## alpha-Sn (Fd-3m)
PET-MAD-S 1.6 (machine-learned potential) results
remark: without LO-TO splitting
highest zone-center phonon frequency: 179 cm⁻¹
experimental value: Sn (diamond cubic (alpha-Sn), Fd-3m): highest zone-centre phonon = 198 cm⁻¹ (film, 300 K, Raman spectroscopy)

## WVHf2Si4 (Pmmm, #47)
DFT (PBE) results
volume: 15.6 Å³ per atom

## 3R-MoS2, under an applied pressure of 1.5 GPa
HSE06@PBE results
computed smallest direct gap: 2.472 eV

## Sn2CuPd (P-3m1, #164)
SevenNet-0 (machine-learned potential) results
remark: without LO-TO splitting
highest zone-center phonon frequency: 199 cm⁻¹

## YGaBN3 (P3m1, #156)
DFT (PBEsol) results
mean electron effective mass: 0.24 electron masses

## ZnMgY4S8 (F-43m, #216), uniaxial strain ∥ [111]: +1.5%, transverse dimensions constant
DFT-LDA results
computed smallest direct gap: 0.962 eV

## PtFe3Na3O8 (R-3m, #166)
DFT (PBEsol) results
remark: not the ground state; doubtful: the cells may be in different spin or electronic states, so their differences needn't come from the stated change
density: 5.450 g/cm³
mean distance to the nearest neighbour: 2.098 Å
lattice constant a: 6.027 Å
lattice constant c: 16.26 Å
mean distance from the Pt site to its 6 nearest neighbours: 2.020 Å

## Sn2Ge3Si7 (P3m1, #156)
SevenNet-0 (machine-learned potential) results
lowest optical phonon at the zone centre (negative if imaginary): 32.35 cm⁻¹

## Fe7Co (P2/m), -2% uniaxial strain along [010]
MACE-MPA-0 (machine-learned potential) results
energy relative to the unstrained cell: 3.946 meV/atom
uniaxial stress, positive in tension: -5.243 GPa

## Au8O3S (P-42m, #111), under biaxial strain of -0.8% in the (001) plane
DFT (PBEsol) results
volume: 18.6 Å³ per atom

## Ir2ZnSi2 (P-3m1)
PET-MAD-S 1.6 (machine-learned potential) results
shear modulus (Hill average): 63.79 GPa
Young's modulus (Hill average): 172.2 GPa
elastic constant C11: 291.7 GPa
elastic constant C12: 144.8 GPa
elastic constant C13: 156.4 GPa
elastic constant C33: 232.6 GPa

## Ag (Fm-3m, #225)
DFT (PBE) results
elastic constant C44: 41.44 GPa
experimental value: C44 = 46.1 GPa (single crystal)